Calculated properties

compound & space group & case & theory & remark & net spin moment [μ_B/atom] & experimental value \\
\hline
MoFeGa$_2$Ge$_2$ & No. 115 & uniaxially strained by -1.6% along [100] & LDA & - & 0.33 & - \\
MnTe2 & Pa-3 & - & RPBE & - & 0.78 & - \\
NiCr2O4 & Fd-3m & +4.5% biaxial strain in the (001) plane & r²SCAN & - & 0.57 & unstrained NiCr2O4 (spinel, Fd-3m): saturation moment per atom 0.0471 μB \\
EuSn$_3$ & No. 123 & - & WC & - & 0.00 & - \\
TiFeI6 & R3 & - & rVV10 & - & 0.50 & - \\
WVSeTe$_3$ & No. 156 & lattice fixed to that of WMoSeTe$_3$ & rev-vdW-DF2 & - & 0.13 & - \\
Fe2CoAl & P4/mmm & - & revPBE & - & 1.40 & - \\
NaCrV$_2$O$_6$ & No. 35 & - & PBE+U & - & 0.50 & - \\
FeCoSn$_2$ & No. 191 & - & LDA & - & 0.37 & - \\
CaMnO$_2$ & No. 166 & - & GGA-PBE & not the ground state & 1.25 & - \\
TiVO$_4$ & - & two-dimensional structure, biaxial strain ε$_∥$ = -0.8% & LDA (VWN) & - & 0.17 & - \\
Nb$_2$WVO$_8$ & No. 47 & - & GGA-PBE & - & 0.21 & - \\
Fe$_4$CoMn & No. 6 & - & LDA & - & 1.88 & - \\
CdCoO2 & Pmc21 & spins alternating (001) planes & GGA-PBEsol & - & 0.00 & - \\
Mn$_2$PI & No. 8 & uniaxially strained by -2% along [100] & GGA-PBE & - & 0.00 & - \\
NiMgTi2O6 & R3 & - & PW91 & - & 0.20 & - \\
Fe$_2$P & No. 62 & - & vdW-DF-C09 & - & 0.51 & Fe2P (hexagonal, P-62m): saturation moment per atom 0.98 μB \\
MoVF$_6$Cl$_2$ & No. 225 & - & GGA-PBE & not the ground state & 0.30 & - \\
Co$_3$Au$_3$Sn$_2$ & No. 166 & - & LDA & - & 0.38 & - \\
MnFeNi & No. 107 & uniaxially strained by +2.25% along [001] & GGA-PBEsol & not the ground state & 1.26 & - \\
BaCaCr$_2$O$_6$ & No. 123 & -1% biaxial strain parallel to (001) & GGA-PBEsol & not the ground state; doubtful & 0.38 & - \\
Li$_2$Eu$_2$Fe$_{15}$ & No. 166 & - & PBE+U & - & 1.01 & - \\
LiNbO3-type MnSnO$_3$ & - & -1% biaxial strain parallel to (0001) & GGA-PBEsol & - & 0.00 & - \\
SnFeGe & No. 46 & ferromagnetic configuration & GGA-PBE & - & 0.47 & - \\
Ba$_4$Cr$_2$O$_7$ & No. 64 & - & r²SCAN & - & 0.00 & - \\
CoPtAl$_2$ & No. 123 & - & LDA & - & 0.16 & - \\
Fe$_2$CoNi & No. 25 & lattice fixed to that of Fe$_2$PdNi & LDA & - & 1.85 & - \\
FeCo3PdNi3 & P-4m2 & -1.2% uniaxial strain along [001] & GGA-PBEsol & - & 1.22 & - \\
MnCoPd3Ni3 & P-4m2 & -2% biaxial strain in the (001) plane & GGA-PBE & - & 1.10 & - \\
CuV$_2$O$_5$ & No. 63 & - & PBE+U & - & 0.12 & - \\
AgCrSe2 & R3m & spins ferromagnetic & LDA & - & 0.75 & AgCrSe2 (hexagonal delafossite-type, polar R3m): saturation moment per atom 0.7 μB (single crystal, in a saturating field, pulsed-field magnetization) \\
Fe$_2$PtNi & No. 10 & - & GGA-PBE & - & 1.61 & - \\